Simulation summary

Q: What does DFT (r2SCAN) give for AlNiSc₂ (space group No. 123)?
A: The formation energy is -0.49 eV per atom.

Task: estimate the DFT (r2SCAN) result for AlFeCo₂ (space group No. 225) (uniaxial strain ε = -0.75% along [111]).
Answer: net magnetic moment 1.25 μB per atom
As measured, unstrained AlFeCo2 (Heusler, Fm-3m) has a saturation moment per atom of 1.24 μB.

Task: estimate the DFT (r2SCAN) result for HfMo2SiC4 (space group P3m1).
Answer: density of states within about 0.2 eV of the Fermi level 0.201 states/eV per atom

Task: estimate the MACE-MPA-0 (machine-learned potential) result for Ga₂ZnTe₂Se₂ (space group No. 5).
Answer: shear modulus (Hill average) 19.62 GPa, Young's modulus (Hill average) 49.75 GPa, highest zone-centre vibration of the computed cell 219.4 cm⁻¹, Poisson's ratio (Hill average) 0.268, longitudinal speed of sound in a polycrystal 3.472 km/s and transverse speed of sound in a polycrystal 1.955 km/s

Task: estimate the WC result for Ga2Al2As3Sb (space group Fmm2).
Answer: volume 24.6 Å³ per atom

Task: estimate the DFT (r2SCAN) result for EuFeCoP2 (space group I-4m2) (remark: without LO-TO splitting).
Answer: highest zone-center phonon frequency 417 cm⁻¹

Task: estimate the DFT (r2SCAN) result for Cu₄Ra₂AsP₃ (space group No. 38).
Answer: formation energy -0.56 eV per atom

Task: estimate the DFT-PBEsol result for Ca4Au4As3P (space group Cm).
Answer: calculated band gap 0.00 eV

Q: What does r²SCAN+rVV10 give for SnGeBi₂Te₅ (space group No. 160) (uniaxial strain ε = +2.4% along [11̄00])?
A: The volume is 33.3 Å³ per atom.

Task: estimate the DFT-PBEsol result for beta-TaBiO₄.
Answer: calculated band gap 2.85 eV
In experiments on it, the band gap is 3.06 eV (powder, UV-vis diffuse reflectance).

Q: What does DFT (r2SCAN) give for Zn₂Mg₂Na₄SbAs₃ (space group No. 42)?
A: The formation energy is -0.50 eV per atom.

Q: What does WC give for AgSr₂ (space group No. 139) (with the lattice vectors of Ba₂Ag) (remark: doubtful)?
A: The density of states within about 0.2 eV of the Fermi level is 1.047 states/eV per atom.

Task: estimate the GAM result for YRhH6 (space group R-3m).
Answer: formation energy -0.11 eV per atom

Task: estimate the hybrid DFT (HSE06) result for SnMgLi₂Se₄ (space group No. 10).
Answer: calculated smallest direct gap 0.966 eV and hole mass (harmonic mean over directions) 0.579 m_e
When SnMgLi2Se4 (orthorhombic diamond-like, Pmn21) is measured, the band gap is 2.62 eV (powder, 300 K, UV-vis-NIR diffuse reflectance).

Task: estimate the DFT-PBEsol result for FeSi2 (space group Fm-3m) (-0.5% biaxial strain in the (111) plane).
Answer: lowest optical phonon at the zone centre (negative if imaginary) 310.2 cm⁻¹

Task: estimate the SCAN+rVV10 result for SrGe2Cl6 (space group C2/m).
Answer: formation energy -1.52 eV per atom

Q: What does DFT (LDA) give for Cd₃MgS₂Se₂ (space group No. 42)?
A: The hole mass (harmonic mean over directions) is 0.279 m_e.

Q: What does DFT (LDA) give for ordered YP₀.₂₅Sb₀.₇₅ (space group No. 65)?
A: The density of states within about 0.2 eV of the Fermi level is 0.150 states/eV per atom.

Task: estimate the CHGNet 0.3.0 (machine-learned potential) result for stannite SnCdCu₂Se₄ ((100)-plane biaxial strain: -3.6%) (remark: without LO-TO splitting).
Answer: highest zone-center phonon frequency 167 cm⁻¹

Task: estimate the r²SCAN+D3(BJ) result for CaKP (space group No. 129) (remark: doubtful: it includes the strain energy of another functional's geometry).
Answer: formation energy -0.97 eV per atom

Task: estimate the MACE-MPA-0 (machine-learned potential) result for Li5AgCu4 (space group Cmmm) (-2.25% uniaxial strain along [100]).
Answer: volume 14.2 Å³ per atom

Task: estimate the hybrid DFT (HSE06) result for HgRuSrH₆ (space group No. 160).
Answer: lowest optical phonon at the zone centre (negative if imaginary) 52.47 cm⁻¹

Q: What does HSE12s give for MgSbAs (space group I212121)?
A: The volume is 27.2 Å³ per atom.

Task: estimate the optB86b-vdW result for TaTiN2 (space group Pmma).
Answer: density of states within about 0.2 eV of the Fermi level 0.475 states/eV per atom

Q: What does PET-OMat-S (machine-learned potential) give for PdNi2Al (space group P4/mmm) (-0.5% uniaxial strain along [001])?
A: The volume is 12.5 Å³ per atom.

Task: estimate the DFT (r2SCAN) result for tetragonal scheelite VBiO₄ (space group No. 88) ((110)-plane biaxial strain: +3%).
Answer: calculated smallest direct gap 2.653 eV

Task: estimate the DFT (r2SCAN) result for AlLuB₂O₆ (space group No. 148).
Answer: formation energy -3.19 eV per atom

Task: estimate the DFT-PBEsol result for V (space group Fd-3m) (remark: doubtful).
Answer: resistivity at 300 K 79.7 μΩ cm
In experiments on V (bcc, Im-3m), the resistivity is 20 μΩ cm (300 K).

Q: What does DFT (LDA) give for InN (space group No. 187)?
A: The lowest optical phonon at the zone centre (negative if imaginary) is 207.5 cm⁻¹.

Q: What does HSE12s give for RbFrSeS₃ (space group No. 8)?
A: The density of states within about 0.4 eV of the Fermi level is 0.309 states/eV per atom.

Q: What does hybrid DFT (HSE06) give for Zn₂Fe (space group No. 63)?
A: The calculated band gap is 0.00 eV.

Task: estimate the DFT (r2SCAN) result for CdPbP2 (space group I-42d) (remark: without LO-TO splitting).
Answer: highest zone-center phonon frequency 309 cm⁻¹